According to DFT-HSE06, Ca3MgTe4 in P4/mmm has a calculated band gap E_g of 2.09 eV.

According to r²SCANh, BaTa2O6 (barium metatantalate) in P-31m has a calculated band gap E_g of 5.76 eV. In experiments on BaTa2O6 (orthorhombic), the band gap is 4.1 eV.

According to DD-RSH-CAM with spin-orbit coupling, LuInO3 in P63cm has a calculated band gap E_g of 4.47 eV.

According to DFT-HSE06, BiCuTe2 in Pnma has a calculated band gap E_g of 0.71 eV.

According to DFT-HSE06, HgMoO4 (mercury(II) molybdate) in C2/c has a calculated band gap E_g of 3.57 eV.

According to r²SCAN+rVV10, Ga2Si2O7 in P21/c has a calculated band gap E_g of 4.57 eV.

According to HSEsol, TlLaP2S6 in P21/c has a calculated band gap E_g of 3.46 eV.

At the DFT-HSE06 level, Ba2ZnTeO6 in C2/m shows a calculated band gap E_g of 3.85 eV. Measurements on Ba2ZnTeO6 (12-layer polytype, R-3m) find a band gap of 3.52 eV (powder, UV-visible absorption).

At the DFT-HSE06 level, KCdAsO4 in Pnma shows a calculated band gap E_g of 3.76 eV.

At the DD-RSH-CAM with spin-orbit coupling level, orthorhombic bismuth tantalate shows a calculated band gap E_g of 4.96 eV. Experimentally, BiTaO4 (P-1) has a band gap of 2.77 eV (powder, UV-visible diffuse reflectance).

According to DFT-HSE06, Zn15PdO16 in P1 has a calculated band gap E_g of 1.92 eV.

At the DFT-r2SCAN level, Hf3Zn11 in Cmmm shows a calculated band gap E_g of 0.00 eV.

At the DFT-HSE06 level, LiSbF4 in P213 shows a calculated band gap E_g of 6.71 eV.

According to DFT-HSE06, BaSr2I6 in C2/c has a calculated band gap E_g of 4.94 eV.

According to r²SCAN+D4, Al2Si2O5(OH)4 in Cc has a calculated band gap E_g of 5.94 eV.

At the DFT-HSE06 level, α-cobalt metavanadate shows a calculated band gap E_g of 3.03 eV.

According to an optimally tuned hybrid with spin-orbit coupling, K2ZnGeO4 in Pca21 has a calculated band gap E_g of 6.25 eV.

At the DFT-HSE06 level, LiSnSbSe3 in P21/c shows a calculated band gap E_g of 0.51 eV.

At the DFT-HSE06 level, BaCuTeF in P4/nmm shows a calculated band gap E_g of 1.94 eV. In experiments on it, the band gap is 2.3 eV (298 K, bulk sample).

At the GW (G0W0 from r²SCAN) level, Ga8As7P in F-43m (start: r²SCAN) shows a calculated band gap E_g of 1.61 eV.

According to DFT-r2SCAN, chalcopyrite lithium gallium telluride has a calculated band gap E_g of 2.07 eV. Experimentally, LiGaTe2 (I-42d) has a band gap of 2.41 eV (chalcopyrite, single crystal, 298 K).

According to DFT-HSE06, CaSnSiO5 in C2/c has a calculated band gap E_g of 5.35 eV.

According to DFT-HSE06, K3SnSe3 in P21/c has a calculated band gap E_g of 2.53 eV.

At the DFT-HSE06 level, LiCu3TiSe4 in P-43m shows a calculated band gap E_g of 2.20 eV. When it is measured, the band gap is 1.86 eV (powder, diffuse reflectance).